We ran MACE-MPA-0 (machine-learned potential) on WSiO4 in No. 109 (lattice parameters set to RuWO4 values) (remark: without LO-TO splitting) and found that its highest zone-center phonon frequency is 672 cm⁻¹.
We ran r2SCAN meta-GGA on Na2LiTlI4 in No. 65 (+1% biaxial strain parallel to (010), zero out-of-plane strain) (remark: without LO-TO splitting) and found that its highest zone-center phonon frequency is 178 cm⁻¹.
We ran DFT-LDA on RbY2InS4 in No. 187 (remark: without LO-TO splitting) and found that its highest zone-center phonon frequency is 315 cm⁻¹.
When Rb2AgRhH6 in No. 164 (-4.5% biaxial strain parallel to (0001)) is calculated with r2SCAN+D3(BJ)-ATM (remark: without LO-TO splitting), the highest zone-center phonon frequency is 1855 cm⁻¹.
We ran SevenNet-l3i5 (machine-learned potential) on Sr3Hf2PbO9 in No. 164 (remark: without LO-TO splitting) and found that its highest zone-center phonon frequency is 820 cm⁻¹.
When Zn3ScAlS6 in No. 160 is calculated with rVV10 (remark: without LO-TO splitting), the highest zone-center phonon frequency is 427 cm⁻¹.
When ZrCuSn in No. 186 is calculated with PET-OMat-S (machine-learned potential) (remark: without LO-TO splitting), the highest zone-center phonon frequency is 208 cm⁻¹.
We ran PBEsol+D3 on carbon dioxide in No. 136 (remark: without LO-TO splitting) and found that its highest zone-center phonon frequency is 2365 cm⁻¹. Measurements on CO2 (alpha-CO2 (cubic), Pa-3) find a highest zone-centre phonon of 2344 cm⁻¹ (film, 65 K, infrared transmission spectroscopy).